{"formula": "Si7C", "sg": "P-43m, #215", "xc": "PET-OMAD-S (machine-learned potential)", "V/N [Å³/atom]": 17.2}
{"formula": "KH (potassium hydride)", "sg": "Fm-3m, #225", "xc": "PET-OMat-S+D3(BJ) (machine-learned potential)", "V/N [Å³/atom]": 21.8, "measured": "volume 23.15 Å³/atom (diffraction)"}